Simulation summary

Compound; Space group; System; Functional; Remark; Result; observed
TiTa2V3N6; P3m1; -; DFT (PBEsol); -; cell volume per atom 9 Å³/atom; -
1T-niobium(IV) telluride; P-3m1, trigonal; -1% uniaxial strain along [1-100]; rVV10; -; cell volume per atom 28 Å³/atom; unstrained NbTe2 (C2/m): volume = 26.20 Å³/atom (diffraction)
CV2; P-3m1, trigonal; -; DFT-LDA; -; cell volume per atom 10 Å³/atom; CV2 (Pbcn): volume = 10.99 Å³/atom (diffraction)
GaIn2Na3O6; P-31m, trigonal; +2% uniaxial strain along [0001], other dimensions held; DFT (PBEsol); -; static dielectric constant ε0 14; -
InCoMn2; F-43m, cubic; -; PET-OMat-S (machine-learned potential); not the ground state; cell volume per atom 14 Å³/atom; -
Ag2CdI4; I-42m; +1.2% biaxial strain in the (100) plane; PET-OMat-S (machine-learned potential); -; lowest zone-center optical phonon frequency (negative if imaginary) 28.89 cm⁻¹; -
Nb2PdS4Se2; C2/m, monoclinic; -; vdW-DF-cx; doubtful: it includes the strain energy of another functional's geometry; enthalpy of formation -1.0 eV/atom; -
B2 RuV; -; -; r2SCAN+D3(BJ)-ATM; -; cell volume per atom 13 Å³/atom; volume = 13.37 Å³/atom (diffraction)
Sc3RbK2Te6; Cm, monoclinic; -; r2SCAN meta-GGA; -; "lowest zone-center optical phonon frequency (negative if imaginary) 66.23 cm⁻¹; mean electronic dielectric constant ε∞ 6.953; long-wavelength index of refraction (isotropic average) 2.637"; -
LaAgO2; P63/mmc; -; HSE06 hybrid DFT; -; enthalpy of formation -2.3 eV/atom; -
ordered AlP0.75As0.25; P-4m2, tetragonal; -0.8% uniaxial strain along [100]; PET-OMat-S (machine-learned potential); -; cell volume per atom 21 Å³/atom; -
Sn2Cd2AsP2Sb; C2, monoclinic; -; r2SCAN meta-GGA; -; "frequency of the highest optical mode at Γ in the computed cell 312.6 cm⁻¹; energy of mixing ΔE_mix (reference states: Cd2Sn2As3Sb and Cd2Sn2P3Sb, both in space group C2) 5.478 meV/atom"; -
Mg6Sr2BaN6; P-31m, trigonal; -; TPSS; doubtful: it includes the strain energy of another functional's geometry; energy of mixing ΔE_mix (reference states: SrMg2N2 and BaMg2N2, both in space group P-3m1) 10.20 meV/atom; -
AlCuYCa; F-43m, cubic; -; DFT (PBEsol); -; "density of states within about 0.2 eV of the Fermi energy 0.623 states/eV per atom; average vF 4.560 10⁵ m/s; Hill-averaged shear modulus GH 27.55 GPa; VRH-averaged elastic modulus E 71.12 GPa; elastic constant C11 75.27 GPa; elastic constant C12 47.31 GPa"; -
AgCs3O2; Ibam, orthorhombic; -; HSE06 hybrid DFT; -; calculated band gap 2.7 eV; -
Al3Cu2PdZr2Sc; Amm2, orthorhombic; -; DFT (PBEsol); -; electron-phonon resistivity at 300 K 51 micro-ohm cm; -
AgScTe2; P-421m, tetragonal; -; r2SCAN+D3(BJ)-ATM; -; calculated minimum direct band gap 0.606 eV; -
MnFr2I4Cl2; I4/mmm, tetragonal; -; LAK; -; max. atomic spin moment ms 3.597 Bohr magnetons; -
PbVO2; R-3m, rhombohedral; -2% uniaxial strain along [11-20]; DFT (PBEsol); -; cell volume per atom 14 Å³/atom; -
trigonal Se; P3121; -; PET-MAD-S 1.6+D3(BJ) (machine-learned potential); -; "orientation-averaged phonon thermal conductivity at 300 K 1.498 W/(m K); lattice thermal conductivity perpendicular to the c axis at 300 K 0.555 W/(m K); κL,c(300 K) 3.385 W/(m K); directionally averaged lattice thermal conductivity at 300 K without isotope scattering 1.518 W/(m K)"; thermal conductivity = 2 W/(m K) (298 K), thermal conductivity = 1.3 W/(m K) (in the basal plane, 300 K), thermal conductivity = 4.52 W/(m K) (A8, along c)
L12 Ir3Ti; -; at 20 GPa; r2SCAN+rVV10; -; cell volume per atom 14 Å³/atom; Ir3Ti (Pm-3m) at ambient pressure: volume = 14.21 Å³/atom (diffraction)
SiGe; Fmmm; at 1 GPa; Tersoff (force field); doubtful: it relaxed to a cell whose proportions differ from the given one's by over 8%; lowest zone-center optical phonon frequency (negative if imaginary) 200.0 cm⁻¹; -
SnLaSbO6; P312, trigonal; -; HSE06 hybrid DFT; -; calculated band gap 5.1 eV; -
D022 Pd3Nb; I4/mmm, tetragonal; -; r2SCAN meta-GGA; -; cell volume per atom 15 Å³/atom; volume = 14.90 Å³/atom (diffraction)